Computed values

formula	space group	system	method	remark	result	experimental value
HfBi	P213	-	mBEEF	-	E_f -0.2 eV per atom	-
Ti2Se3Te	P3m1	-	rev-vdW-DF2	-	cell volume per atom 23 Å3/atom	-
C6H5N3OS	P2_1	-	r2SCAN+D3(BJ)	-	lattice parameter a 7.750 Å; lattice parameter c 11.41 Å; density 1.702 g/cc; ⟨d_NN⟩ 1.220 Å; interaxial angle β in the conventional cell 97.49 degrees; d_min(S–first shell) 1.635 Å	-
InGa3Al2N6	C222	-	DFT-LDA	doubtful: it includes the strain energy of another functional's geometry	E_f -0.9 eV per atom	-
PdNiPt2Zr4	Pm	+1.6% biaxial strain in the (001) plane	rev-vdW-DF2	-	N(E) within ~0.2 eV of E_F 0.811 states/eV per atom	-
Zn2CoMn	I4/mmm	at 3 GPa	GGA-PBEsol	-	C12 167.2 GPa; C13 136.2 GPa; C33 188.0 GPa; C44 115.8 GPa; highest spin magnetic moment among all atomic sites 3.183 μB; polycrystalline Poisson's ratio ν (Hill average) 0.337	-
Fe2CoNiGe8	Immm	+1.6% biaxial strain in the (010) plane, other dimensions held	HSE	-	N(E) within ~0.4 eV of E_F 0.219 states/eV per atom; DOS spin polarization near E_F -4.42 %; highest spin magnetic moment among all atomic sites 1.724 μB	-
V3Au	Pm-3m	-	r²SCAN	-	cell volume per atom 14 Å3/atom	volume = 15.57 Å³/atom (diffraction)
AlNd2NO3	I4mm	-	GGA-PBEsol	-	lattice parameter a 3.676 Å; lattice parameter c 12.30 Å; density 7.543 g/cc; ⟨d_NN⟩ 2.036 Å	a = 3.703, c = 12.545 Å (295 K, synchrotron X-ray and neutron powder diffraction), density = 7.23 g/cm³ (tetragonal, X-ray density from lattice parameters)
AuSrSe2	C2/m	-	r²SCAN	-	directionally averaged hole effective mass (harmonic mean) 0.679 mₑ	-
RbAgHgSe2	I-4m2	-	HSE	-	calculated lowest direct bandgap 0.954 eV	-
Co3WSi5	I-4m2	+0.8% biaxial strain in the (001) plane	GGA-PBEsol	-	cell volume per atom 13 Å3/atom	-
Ir4YMg	F-43m	-	DFT-LDA	-	bulk modulus K 238 GPa	-
GaBiS2	R-3m	-	DFT-LDA	-	minimum optical phonon frequency ω_min at the Γ point (imaginary modes negative) 78.41 cm^-1	-
AuK2Rb2Br2Cl	P2/m	+3.6% biaxial strain in the (001) plane	revPBE0	-	calculated lowest direct bandgap 4.630 eV	-
FeOsP2	P2_1/m	-	PET-OMat-S (machine-learned potential)	-	bulk modulus K 211 GPa	-
CoFeBi2O8	Cmmm	at 1.5 GPa	HSE	-	highest spin magnetic moment among all atomic sites 2.484 μB	-
PtNiF6	P312	-	PBEsol+DMFT	-	maximum long-time d-shell magnetic moment in the paramagnetic phase 1.908 μB; maximum instantaneous local moment of a d shell 1.934 μB	-
Cu8SnGe	P422	+1% uniaxial strain along [110], other dimensions held	PET-OMat-S (machine-learned potential)	-	E_strained − E_unstrained 0.673 meV/atom; uniaxial stress (+ tensile, − compressive) 1.489 GPa	-
C2Cl4N3P	Cmcm	+1% biaxial strain in the (001) plane, other dimensions held	rev-vdW-DF2	doubtful	electron effective mass m* 5.03 mₑ	-
ZnPbMg2Te4	Pm	+1.5% uniaxial strain along [100], other dimensions held	r²SCAN	-	⟨d_NN⟩ 2.762 Å; d_min(Mg–first shell) 2.788 Å; maximum first-shell bond length around magnesium 2.957 Å	-
Mn3Ge	Pm-3m	+4.5% shear strain between [001] and [110]	PBEsol+DMFT	-	maximum long-time d-shell magnetic moment in the paramagnetic phase 1.921 μB; maximum instantaneous local moment of a d shell 2.608 μB	-
ordered Si0.25Ge0.75	R3m	-	GGA-PBEsol	-	calculated lowest direct bandgap 0.420 eV	-
ordered YSc0.5Al0.5N2	Pmmm	-	GGA-PBEsol	-	E_f -1.5 eV per atom	-
Ni2Mo3Nb4	P-3m1	-0.75% uniaxial strain along [1-100]	HISS	-	calculated VBM–CBM gap 0.0 eV	-
TiRh2Al	Fm-3m	-	HSE	-	calculated VBM–CBM gap 0.0 eV	-
SnGeS2Se2	Cm	+1% biaxial strain in the (100) plane	PET-MAD-S 1.6+D3(BJ) (machine-learned potential)	-	cell volume per atom 23 Å3/atom	-
PbPd5As	P4/mmm	-1.6% biaxial strain in the (001) plane	r²SCAN	-	lattice parameter a 3.978 Å; lattice parameter c 7.351 Å; density 11.62 g/cc; ⟨d_NN⟩ 2.585 Å; d_min(As–first shell) 2.495 Å; maximum first-shell bond length around arsenic 2.495 Å	-
AuBa2N	Cmcm	+1% biaxial strain in the (001) plane	r²SCAN	-	calculated VBM–CBM gap 0.0 eV	-
Co3FeTi4	I4/mmm	I4/mmm order with 42% unlike pairs	BEEF-vdW	-	N(E) within ~0.4 eV of E_F 0.902 states/eV per atom; DOS spin polarization near E_F 29.11 %; highest spin magnetic moment among all atomic sites 0.856 μB	-
HgPb4Se5	R-3m	-	HSE	-	E_f -0.5 eV per atom	-
Mo6W	C2/m	-0.8% biaxial strain in the (001) plane	PET-OMat-S (machine-learned potential)	-	cell volume per atom 16 Å3/atom	-